Calculated properties

1. NdRuO3 [Pm-3m]: LAK atomic volume 12.8 Å³ per atom
2. orthorhombic AuCaLaSi₃ [Amm2], -2.25% biaxial strain parallel to (001), zero out-of-plane strain: r2SCAN meta-GGA (remark: doubtful) electronic DOS in a window of about ±0.4 eV centered on the Fermi energy 0.368 states/eV per atom, strain energy per atom 13.43 meV/atom
3. orthorhombic AgNb [Pmma], in the unit cell of MoAg: PBE+rVV10L electronic DOS in a window of about ±0.2 eV centered on the Fermi energy 0.566 states/eV per atom, average band velocity magnitude at E_F 4.887 10⁵ m/s
4. tetragonal ordered Ge₀.₅Si₀.₅S₂ [I-4], +2% biaxial strain parallel to (001), zero out-of-plane strain: HSE06@PBE calculated band gap E_g 3.51 eV
5. cubic CuLi₂Sn [F-43m]: GGA-PBEsol formation energy per atom -0.35 eV atom⁻¹
6. Mo [Im-3m]: r2SCAN meta-GGA electronic DOS in a window of about ±0.2 eV centered on the Fermi energy 0.562 states/eV per atom, average band velocity magnitude at E_F 8.381 10⁵ m/s, G_VRH 127.8 GPa, modulus of elasticity (Hill average) 332.1 GPa, C11 497.2 GPa, C12 164.1 GPa [measured: shear modulus 126 GPa (polycrystal, 293 K), Young's modulus 330 GPa (bcc), C11 441.6 GPa (single crystal), C12 176 GPa (bcc)]
7. rhombohedral Cl₃V [R-3], at 4 gigapascals: PBE+D3(BJ) electronic DOS in a window of about ±0.2 eV centered on the Fermi energy 0.793 states/eV per atom, spin polarization near the Fermi level 100 %, largest local magnetic moment (spin contribution) 1.816 μ_B
8. rhombohedral NaO₃Ta [R-3]: DFT-LDA atomic volume 12.3 Å³ per atom [measured: NaO3Ta (Pnma): volume 11.74 Å³/atom (diffraction)]
9. tetragonal Fe₂IrPd [P4/mmm]: GGA-PBE atomic volume 13.6 Å³ per atom
10. PbMgSeTe [P3m1]: DFT-LDA crystal density 5.479 g cm⁻³, mean nearest-neighbour distance 2.735 Å, unit cell dimension a 4.247 Å, cell length c 8.499 Å, ⟨d⟩ from the Mg site to its 4 NNs 2.623 Å
11. trigonal ordered WS₀.₅Se₁.₅ [P3m1], under uniaxial strain of +1.5% in the [1-100] direction, other dimensions fixed: r2SCAN+D3(BJ) strain energy per atom 2.952 meV/atom, axial stress under uniaxial loading (tensile positive) 3.114 GPa
12. AgInW2O8 [P2/c], -0.8% biaxial strain in the (001) plane: r2SCAN meta-GGA d_max from W to its first coordination shell 2.203 Å, out-of-plane strain normal to (001) 0.640 %
13. monoclinic ordered CoGe₀.₂₅Si₀.₇₅ [P2₁], at 7.5 gigapascals: GFN1-xTB (tight binding) atomic volume 11.2 Å³ per atom
14. PdNiGe2 [P21/m]: GGA-PBE electronic DOS in a window of about ±0.2 eV centered on the Fermi energy 0.321 states/eV per atom
15. monoclinic AlAsIn₃N₃ [Pm]: PET-OMat-S (machine-learned potential) atomic volume 17.4 Å³ per atom
16. tetragonal F₄Pb [I4/mmm], in the unit cell of SnF₄: PBE+D3(BJ) mean nearest-neighbour distance 2.030 Å, ⟨d⟩ from the Pb site to its 6 NNs 2.047 Å
17. Zn2SeTe [P3m1], +4.5% shear strain between [1-100] and [0001]: Stillinger-Weber (force field) lowest q = 0 optical phonon frequency ν_opt (minus sign if imaginary) 75.58 1/cm
18. triclinic Be₂Cd₃Se₆Zn [P1]: SevenNet-0+D3(BJ) (machine-learned potential) bulk elastic modulus 59 GPa
19. cubic Br₆PTl₃ [Fm-3m], at 1 gigapascals: GGA-PBE calculated band gap E_g 0.34 eV
20. AgCd [Fd-3m]: PET-OMat-S (machine-learned potential) formation energy per atom -0.04 eV atom⁻¹ [measured: AgCd (Pm-3m): formation enthalpy -10.9 kJ/mol (298 K)]
21. rhombohedral ordered Ga₀.₅Al₁.₅O₃ [R3], ε_[0001] = -3%, uniaxial: GGA-PBE atomic volume 8.9 Å³ per atom
22. monoclinic Bi₄IO₄P [C2/m]: r2SCAN meta-GGA atomic volume 20.1 Å³ per atom
23. ZrS2, sheet: GGA-PBEsol electron affinity χ 5.34 eV
24. beta-brass (CuZn) [Pm-3m]: GGA-PBEsol Hill-averaged Poisson ratio 0.370 [measured: Poisson's ratio 0.356 (298 K, adiabatic, Hill average of single-crystal elastic constants, ultrasonic)]
25. SrMg2Pb [P4/mmm]: DFT-LDA (remark: doubtful: it includes the strain energy of another functional's geometry) formation energy per atom -0.12 eV atom⁻¹
26. TaTe₂, freestanding sheet, +1.5% in-plane biaxial strain: DFT-LDA workfunction 5.22 eV
27. cubic AsO₃Pb [Fm-3m], at 4 gigapascals: HSE06@PBE calculated minimum direct band gap 2.100 eV
28. monoclinic AsGa₂In₂P₂Sb [Cm]: DFT-LDA (remark: doubtful: it includes the strain energy of another functional's geometry) formation energy per atom -0.19 eV atom⁻¹
29. monoclinic CuGeMg₂O₄ [Cm]: GGA-PBEsol electronic DOS in a window of about ±0.2 eV centered on the Fermi energy 0.296 states/eV per atom
30. 4H-Ge [P6₃/mmc]: GGA-PBEsol unit cell dimension a 4.016 Å, cell length c 13.15 Å, crystal density 5.251 g cm⁻³, mean nearest-neighbour distance 2.457 Å [measured: a = 3.99, c = 13.107 Å (4-layer polytype, powder X-ray diffraction refinement); Ge (diamond, Fd-3m): density 5.327 g/cm³ (298 K)]
31. orthorhombic S₂WZr [Pmm2]: WC (remark: doubtful: it includes the strain energy of another functional's geometry) formation energy per atom -0.89 eV atom⁻¹
32. monoclinic Cs₂OS₃Y₂ [Pm]: GGA-PBEsol (remark: doubtful) hole eff. mass (directional harmonic avg.) 0.649 mₑ